First-principles data

1. RuZr5 (space group Cmmm, #65): r²SCAN calculated bandgap energy 0.0 eV
2. ZrSi2O6 (space group C2/m, #12): MACE-MPA-0 (machine-learned potential) lowest ω_opt(Γ) (< 0 if imaginary) 144.0 cm^-1
3. AgAuMgSr (space group R3m, #160): LDA volume 24 Å3/atom
4. MnCuAgSiTe4 (space group I-4, #82): PET-OMat-S (machine-learned potential) elastic stiffness coefficient c44 22.76 GPa, Voigt-Reuss-Hill Poisson ratio ν_VRH 0.336, isotropic aggregate V_P 3.534 km s⁻¹, speed of sound (shear waves, polycrystal) 1.756 km s⁻¹, θ_D from elastic constants 190.4 K
5. Al5Rh2Ru3 (space group P2/m, #10): r²SCAN average distance from the Rh site to its 14 nearest neighbors 2.757 Å
6. titanium nitride (space group P-62m, #189): SevenNet-0 (machine-learned potential) (remark: without LO-TO splitting) highest-frequency Γ mode without LO–TO splitting 577 cm^-1
7. LuCa2S3 (space group P-3m1, #164): GGA-PBEsol N(E) within ~0.2 eV of E_F 0.205 states/eV per atom, VRH shear modulus G 51.21 GPa, VRH Young's modulus 125.4 GPa, elastic stiffness coefficient c11 140.7 GPa, elastic stiffness coefficient c12 35.74 GPa, elastic stiffness coefficient c13 50.18 GPa
8. CdCu2SiO4 (space group C2/m, #12): PBE0 θ_D from elastic constants 434.5 K
9. AlGaHgTe2SSe (space group P1, #1): r²SCAN harmonic mean of the directional hole effective masses 0.326 m_0, frequency of the highest optical mode at Γ in the computed cell 416.3 cm^-1, ΔH_mix relative to HgGaAlS3Se (P1) and HgGaAlTe3Se (P1) 12.47 meV per atom
10. PbOs2Ti (space group Fm-3m, #225): PET-MAD-S 1.6 (machine-learned potential) isotropic aggregate V_P 4.673 km s⁻¹, speed of sound (shear waves, polycrystal) 2.655 km s⁻¹, θ_D from elastic constants 346.1 K
11. alpha-quartz germanium dioxide: WC volume 13 Å3/atom [measured: volume 13.54 Å³/atom (298 K, diffraction)]
12. zinc tin phosphide (space group P-4m2, #115), +1.6% equibiaxial strain in (001): SCAN volume 23 Å3/atom
13. Nb2Zr2CO3 (space group Cmmm, #65), fixed Zr2Nb2CN3 cell: r²SCAN mean NN distance 2.215 Å, average distance from the O site to its 6 nearest neighbors 2.291 Å
14. NiCo3V2 (space group Cmmm, #65), under an applied pressure of 2.5 GPa: HSE06 (remark: without LO-TO splitting) highest-frequency Γ mode without LO–TO splitting 333 cm^-1
15. LaNaSeS (space group C2/m, #12): LDA volume 25 Å3/atom
16. AlGa3P2N2 (space group Pm, #6): HSE06 theoretical density 4.438 g/cc, mean NN distance 2.047 Å, lattice parameter a 5.719 Å, b 3.511 Å, length of lattice vector c 6.078 Å, cell angle beta (conventional cell) 90.45 degrees
17. LaScCo4Ni2C2 (space group I4/mmm): HSE06 calculated bandgap energy 0.0 eV
18. ZnCd5O6 (space group R32): r²SCAN theoretical density 6.824 g/cc, mean NN distance 2.135 Å, lattice parameter a 6.558 Å, length of lattice vector c 14.18 Å, mean interatomic distance between cadmium and its 5 nearest neighbouring atoms 2.279 Å, mean interatomic distance between zinc and its 5 nearest neighbouring atoms 2.162 Å
19. LuK3Br6 (space group C2/m, #12), fixed K3LaBr6 cell: RS-DDH calculated bandgap energy 7.0 eV
20. Sc2TeSe3 (space group P1), -1.5% biaxial strain in the (010) plane: GGA-PBEsol strain energy 2.415 meV per atom, average in-plane stress (σ_xx + σ_yy)/2 (tensile > 0) -1.037 GPa
21. MgCd3Se2Te2 (space group P3m1, #156): GLLB-SC harmonic mean of the directional hole effective masses 0.335 m_0
22. Ru2GeSi (space group Fm-3m): r²SCAN volume 13 Å3/atom
23. ReSnS3Se (space group P3m1, #156): rVV10 enthalpy of formation -0.2 eV atom⁻¹
24. Pd2W (space group Immm, #71): SevenNet-0 (machine-learned potential) lowest ω_opt(Γ) (< 0 if imaginary) 80.12 cm^-1
25. Sr2CuO2F2 (space group I4/mmm): SevenNet-l3i5 (machine-learned potential) lowest ω_opt(Γ) (< 0 if imaginary) 19.64 cm^-1
26. GaAl6P6As (space group R3m): LDA calculated lowest direct bandgap 1.755 eV
27. AlZnAu2Mg (space group P3m1, #156): PBEsol+D3(BJ) volume 17 Å3/atom
28. SnGeSi4 (space group Imm2, #44): LDA volume 22 Å3/atom
29. MgCa4Te5 (space group Immm, #71), +1% equibiaxial strain in (001): HSE06 calculated bandgap energy 2.4 eV
30. AlGaPSb (space group Pmc2_1, #26), fixed GaAlAsSb cell: GGA-PBEsol (remark: without LO-TO splitting) highest-frequency Γ mode without LO–TO splitting 395 cm^-1
31. Al2Ga4PSb5 (space group P3m1, #156): r2SCAN0 calculated bandgap energy 1.0 eV
32. ZrPdCuSn (space group F-43m): TM N(E) within ~0.2 eV of E_F 0.357 states/eV per atom, average Fermi velocity 6.361 10⁵ m/s